Computed values

We ran HSE06 on Ta4Ir5Sb5 in I-4 and found that its lattice constant a is 9.691 Å, its lattice constant c is 6.193 Å, its density is 13.10 g/cm³ and its mean distance to the nearest neighbour is 2.600 Å.
When CrSi (chromium monosilicide) in P213 ([110] axis strained uniaxially by -4.5%) is calculated with BEEF-vdW, the density of states within about 0.2 eV of the Fermi level is 1.089 states/eV per atom, the energy relative to the unstrained cell is 26.70 meV/atom and the uniaxial stress, positive in tension is -15.54 GPa.
When La2Au3Al4Ge in P-4m2 is calculated with r²SCAN, the formation energy is -0.79 eV per atom.
When ReRu3Co2 in Amm2 is calculated with r²SCAN, the volume is 12.6 Å³ per atom.
When LaAuO2 in Pnnm (+1% (010) biaxial strain) is calculated with HSE06, the longest distance from Au to its first shell of neighbours is 2.001 Å and the strain normal to the (010) plane is -0.692 %.
When FePtPd3Ir3 in Pmm2 (with the lattice vectors of FePtPd3Ni3) is calculated with GAM, the density of states within about 0.2 eV of the Fermi level is 1.007 states/eV per atom, the spin polarisation near the Fermi level is -1.35 % and the largest spin moment on one atom is 3.105 μB.
We ran r2SCAN+rVV10 on BaSr2Cd3O6 in C2 and found that its volume is 17.9 Å³ per atom.
When SrAl2TiO6 in R32 is calculated with SevenNet-l3i5 (machine-learned potential), the volume is 10.3 Å³ per atom.
We ran OFR2 on Fe2Pt2Pd5 in C2/m (ferromagnetic (010) planes stacked antiferromagnetically) (remark: doubtful: it includes the strain energy of another functional's geometry) and found that its energy relative to the ferromagnetic start is 59.75 meV per Fe atom.
We ran GW (G0W0 from HSE06) on C8H10N2O6 in P1 and found that its calculated smallest direct gap is 6.679 eV.
When Sr3In2O4Te2 in R-3m (at 4.5 gigapascals) is calculated with HSE06+D3(BJ) (remark: doubtful: it relaxed to a cell whose proportions differ from the given one's by over 8%), the density of states within about 0.4 eV of the Fermi level is 0.164 states/eV per atom.
We ran r²SCAN on Fe6O in P-31m and found that its formation energy is -0.19 eV per atom.
When Pb2TiTaO6 in P4/mmm is calculated with HSE06, the density of states within about 0.2 eV of the Fermi level is 0.194 states/eV per atom.
When Y6NiGe2 in P-62m (-1% (10-10) biaxial strain) is calculated with r²SCAN, the volume is 24.9 Å³ per atom.
When 4H-zinc sulphide (ε = -3% along [1-100], all other strain components zero) is calculated with PET-MAD-S 1.6 (machine-learned potential), the energy relative to the unstrained cell is 6.937 meV/atom and the uniaxial stress, positive in tension is -3.849 GPa.
When HfNbCSb in P-3m1 is calculated with SOGGA, the formation energy is -0.70 eV per atom.
We ran vdW-DF2 on MnFe2Pt2Ni5 in P4mm (remark: doubtful: it includes the strain energy of another functional's geometry) and found that its formation energy is 0.04 eV per atom.
We ran PBEsol on HfV2N2 in Immm and found that its density of states within about 0.2 eV of the Fermi level is 0.593 states/eV per atom, its shear modulus (Hill average) is 132.6 GPa, its Young's modulus (Hill average) is 336.8 GPa, its Poisson's ratio (Hill average) is 0.270, its longitudinal speed of sound in a polycrystal is 6.820 km/s and its transverse speed of sound in a polycrystal is 3.829 km/s.
We ran optB88-vdW on Y2V2CSi2 in C2/m and found that its density of states within about 0.2 eV of the Fermi level is 0.739 states/eV per atom.
We ran r²SCAN on HfNi6Al in Amm2 (with the lattice vectors of HfPd6Al) and found that its mean distance to the nearest neighbour is 2.711 Å and its mean distance from the Ni site to its 12 nearest neighbours is 2.780 Å.
We ran r²SCAN on Ca2BiNbO6 in C2/m and found that its formation energy is -2.70 eV per atom.
We ran PBEsol on SiO2 in Fd-3m (+3% uniaxial strain along [111]) and found that its calculated smallest direct gap is 5.253 eV. Measurements on unstrained SiO2 (P42/mnm) find an optical gap of 8.75 eV (single crystal, 290 K, optical absorption threshold).
When Ir2VAl in Fm-3m is calculated with r²SCAN, the net magnetic moment is 0.50 μB per atom.
We ran PBEsol on RuIrNi4Al2C in P4/mmm (+2.4% uniaxial strain along [110]) and found that its volume is 11.6 Å³ per atom.
When Mg2Ir2Ga3 in C2/m (-1.2% (001) biaxial strain) is calculated with r²SCAN, the longest distance from Mg to its first shell of neighbours is 3.297 Å and the strain normal to the (001) plane is 1.234 %.
We ran r²SCAN on MgNi2Te3 in P6322 (+0.8% (0001) biaxial strain) and found that its density of states within about 0.4 eV of the Fermi level is 0.587 states/eV per atom, its energy relative to the unstrained cell is 0.850 meV/atom and its mean in-plane stress, positive in tension is 0.859 GPa.
When GdNiO2 in P4/mmm is calculated with MACE-MPA-0 (machine-learned potential) (remark: without LO-TO splitting), the highest zone-center phonon frequency is 481 cm⁻¹.
When CrPt3 in I4/mmm (with the lattice vectors of CrAu3) is calculated with mBEEF, the calculated band gap is 0.00 eV.
We ran PBEsol on Bi (bismuth) in I4/mmm and found that its volume is 30.1 Å³ per atom. Experimentally, Bi (R-3m) has a volume of 35.07 Å³/atom (78 K, diffraction).
When SnPb4S2Te3 in I4mm is calculated with HSE06, the calculated smallest direct gap is 0.285 eV.
When Cu2CaGeS2Se2 in C2 is calculated with HSE06, the formation energy is -0.82 eV per atom.
We ran rVV10 on C5H4N2O3Se2 in P-1 (remark: doubtful) and found that its hole mass (harmonic mean over directions) is 2.386 m_e.